Q: What does DFT-PBEsol give for CuAgTa2O6 (R32, rhombohedral)?
A: The electron effective mass is 0.61 electron masses.

Task: estimate the DFT-PBE result for YFe7Co3 (R-3c, rhombohedral).
Answer: volume 13.6 Å³ per atom

Task: estimate the PBE+D3(BJ) result for ordered In0.5Ga0.5Te (P-6m2, hexagonal).
Answer: elastic constant C44 9.91 GPa

Q: What does DFT-PBEsol give for ordered Si0.5Ge0.5 (I-4m2, tetragonal)?
A: The volume is 21.3 Å³ per atom.

Q: What does PBE+D3(BJ) give for InGaSSe (Pm, monoclinic) (+1.5% [100] uniaxial strain, lateral dimensions fixed)?
A: The mean distance to the nearest neighbour is 2.493 Å, the shortest distance from Se to its first shell of neighbours is 2.495 Å and the longest distance from Se to its first shell of neighbours is 2.631 Å.

Task: estimate the revPBE result for spinel Y2CdSe4.
Answer: calculated smallest direct gap 0.698 eV

Task: estimate the PBE+U result for Sr5Fe2BiO10 (I4/mmm, tetragonal).
Answer: formation energy -2.49 eV per atom

Q: What does DFT-PBEsol give for delta-MgB2H8?
A: The electron effective mass is 0.61 electron masses.

Q: What does DFT-PBE give for NdCo2GaAl2 (Cmcm, orthorhombic)?
A: The volume is 16.6 Å³ per atom.

Task: estimate the DFT-r2SCAN result for SrCaTiSnO6 (Pmmm, orthorhombic) (at 2.5 gigapascals) (remark: doubtful).
Answer: electron effective mass 1.82 electron masses

Task: estimate the rev-vdW-DF2 result for GeGa4Te7 (P-3m1, trigonal).
Answer: formation energy -0.16 eV per atom

Task: estimate the DFT-PBEsol result for MnB2 (P6/mmm, hexagonal) (remark: not the ground state).
Answer: magnetic moment 0.57 μB per atom
Experimentally, it has a saturation moment per atom of 0.0833 μB (AlB2 type, bulk magnetic measurements).

Task: estimate the DFT-PBEsol result for ordered In0.5Al1.5O3 (R3, rhombohedral) (+2% biaxial strain parallel to (0001)).
Answer: energy relative to the unstrained cell 10.91 meV/atom and mean in-plane stress, positive in tension 9.319 GPa

Task: estimate the DFT-PBEsol result for Au3Mg (Pm-3m).
Answer: density of states within about 0.2 eV of the Fermi level 0.318 states/eV per atom, mean Fermi velocity 10.32 10⁵ m/s, shear modulus (Hill average) 29.35 GPa, Young's modulus (Hill average) 82.11 GPa, elastic constant C11 160.7 GPa and elastic constant C12 122.2 GPa

Q: What does DFT-r2SCAN give for chalcopyrite AgAlTe2 ((001)-plane biaxial strain: +1.6%, cell clamped out of plane)?
A: The electron effective mass is 0.13 electron masses.

Task: estimate the DFT (LDA) result for Mn6GaPdN2 (Fm-3m, cubic).
Answer: volume 10.1 Å³ per atom

Q: What does DFT-PBE give for MgZn3Cd2O6 (Cm, monoclinic)?
A: The electron effective mass is 0.13 electron masses.

Q: What does mBJ give for La2ScAlO6 (P-6m2, hexagonal)?
A: The electron effective mass is 1.22 electron masses.

Task: estimate the DFT-PBEsol result for MgGePb2N4 (Aem2, orthorhombic).
Answer: volume 15.2 Å³ per atom

Task: estimate the PBE+rVV10L result for SnZnO2 (P21/m, monoclinic).
Answer: calculated band gap 0.89 eV

Task: estimate the DFT-PBEsol result for ordered InP0.5As0.5 (P-4m2, tetragonal) (+6.75% shear deformation between [001] and [100]).
Answer: energy relative to the unstrained cell 14.43 meV/atom and shear stress 2.572 GPa

Task: estimate the PET-OMat-S (machine-learned potential) result for CrFeB (Fmmm).
Answer: bulk modulus 223 GPa

Task: estimate the DFT (LDA) result for Sb2STe2 (R3m, rhombohedral).
Answer: lowest optical phonon at the zone centre (negative if imaginary) 54.12 cm⁻¹

Q: What does DFT-PBEsol give for GaAlO3 (R32, rhombohedral) (R32 atomic arrangement with 12% mixed pairs)?
A: The energy relative to the R-3 order is 6.762 meV/atom.

Task: estimate the LDA (VWN) result for ordered W0.5Mo0.5 (Cmmm, orthorhombic) (uniaxial strain ∥ [001]: +0.8%).
Answer: calculated band gap 0.00 eV

Q: What does PW91 give for BaSb2O6 (P-31m) (+2.4% biaxial strain in the (0001) plane, other dimensions held)?
A: The calculated band gap is 2.04 eV.

Task: estimate the DFT-r2SCAN result for ordered Ge0.25Sn0.75O (P4mm, tetragonal).
Answer: electron effective mass 0.30 electron masses

Task: estimate the rigid-ion Morse (force field) result for ordered Mg0.2Zn0.8O (Imm2, orthorhombic) (uniaxial strain ∥ [010]: -1.2%).
Answer: volume 11.7 Å³ per atom

Q: What does SCAN give for a freestanding sheet of Ta3Se4S2?
A: The calculated band gap is 0.00 eV.

Q: What does DFT-PBEsol give for Sn5Ge (F222) (-2% biaxial strain in the (001) plane)?
A: The volume is 24.8 Å³ per atom.

Task: estimate the DFT-PBE result for CrB-type CaSi (Cmcm, orthorhombic).
Answer: lattice constant a 4.544 Å, lattice constant b 10.76 Å, lattice constant c 3.902 Å, density 2.372 g/cm³, mean distance to the nearest neighbour 2.771 Å and shortest distance from Ca to its first shell of neighbours 3.088 Å
As measured, it has a = 4.59, b = 10.795, c = 3.91 Å (diffraction, on the paper's own axes) and a density of 2.39 g/cm³ (orthorhombic, 298 K).

Task: estimate the SevenNet-l3i5 (machine-learned potential) result for PbHf3Se8 (Cmmm) (+1.5% uniaxial strain along [010]).
Answer: volume 28.5 Å³ per atom